Calculated properties

We ran PBEsol+U on PbSn2ZnS4 (Cm) (-3% biaxial strain in the (100) plane) and found that its theoretical E_g (direct) is 1.199 eV. We ran hybrid DFT (HSE06) on Rb4SSe (P4/mmm) and found that its theoretical E_g (direct) is 2.774 eV. When V2O5 (Pmmn) is measured, the smallest direct gap is 2.3 eV (powder, diffuse reflectance). We ran r²SCAN+rVV10 on β-V2O5 (P21/m) and found that its theoretical E_g (direct) is 2.112 eV. As measured, unstrained NaNbO3 (Pbcm) has a smallest direct gap of 4.45 eV (295 K, spectroscopic ellipsometry). When ilmenite NaNbO3 (ε_biax = +1% in the (0001) plane) is calculated with GLLB-SC, the theoretical E_g (direct) is 6.675 eV.